We ran BLYP on SrPtCuZn (R3m) and found that its formation energy is -0.7 eV per atom. We ran PBEsol on Cu7AgP4 (P-43m) and found that its density of states within about 0.4 eV of the Fermi level is 0.395 states/eV per atom, its highest zone-centre vibration of the computed cell is 367.0 cm⁻¹ and its energy of mixing from Cu2P and Ag2P in the Fm-3m structure is 29.97 meV/atom. When Pb2Ge3 (Imma) is calculated with PBEsol (remark: without LO-TO splitting), the highest zone-center phonon is 228 cm⁻¹. We ran PBEsol on AgAlGeO4 (I-4) and found that its lowest optical phonon at the zone centre (negative if imaginary) is 64.67 cm⁻¹, its mean electronic relative permittivity is 3.383, its long-wavelength refractive index (mean over directions) is 1.839 and its birefringence (extraordinary less ordinary index) is -0.001. Experiment gives AgAlO2 (P63/mmc) a volume of 11.09 Å³/atom (diffraction). We ran MACE-MPA-0+D3(BJ) (machine-learned potential) on AgAlO2 (I-42d) and found that its volume is 13 Å³ per atom. We ran r²SCAN on Pb2Zn3S2Se3 (R3m) and found that its electron effective mass is 0.67 electron masses. When AgCuZnGeTe4 (I-4) (-1.5% biaxial strain in the (001) plane) is calculated with r²SCAN, the volume is 29 Å³ per atom. We ran LDA on Pb2Hg3Te5 (I-4m2) and found that its computed band gap is 0.5 eV. We ran PBEsol on RbP3 (I4/mcm) and found that its formation energy is 0.2 eV per atom. In the lab, SnO2 (P42/mnm) shows a volume of 11.91 Å³/atom (diffraction). We ran N12 on SnO2 (P21) (remark: doubtful: this method may have relaxed the cell to another structure than the given one) and found that its volume is 24 Å³ per atom. When GaAlN2 (Cm) (+2.25% uniaxial strain along [100]) is calculated with SevenNet-l3i5 (machine-learned potential), the energy relative to the unstrained cell is 4.545 meV/atom and the uniaxial stress, positive in tension is 5.800 GPa. When Ti2FeIr2PdAl2 (P-4m2) is calculated with HSEsol, the volume is 14 Å³ per atom. Experimentally, unstrained CuCrO2 (R-3m) has a volume of 10.91 Å³/atom (diffraction). We ran PET-OMat-S (machine-learned potential) on CuCrO2 (Cmcm) (-3% uniaxial strain along [100]) and found that its volume is 11 Å³ per atom. When Mg2LuNbO6 (R3) is calculated with B1WC, the computed band gap is 5.3 eV. When Y3S2 (R-3m) is calculated with rev-vdW-DF2, the formation energy is -1.8 eV per atom. When Ga2Al2PAs3 (R3m) is calculated with SevenNet-0 (machine-learned potential) (remark: without LO-TO splitting), the highest zone-center phonon is 345 cm⁻¹.